Y2Fe17 (R-3m): calculated and measured properties

Lattice constant a
- calculated, PBEsol: 8.216 Å
- lab: 8.46 Å (Th2Zn17 type)

Lattice constant c
- calculated, PBEsol: 12.09 Å
- lab: 12.45 Å ((R) rhombohedral)

Net moment
- calculated, PBEsol: 1.579 μB/atom
- calculated, BEEF-vdW: 1.785 μB/atom
- calculated, HSE06: 2.298 μB/atom
- calculated, r2SCAN: 2.166 μB/atom
- lab: 1.79 μB (saturation moment per atom, Th2Zn17 type)
- lab: 1.737 μB (saturation moment per atom, 10 K, neutron powder diffraction)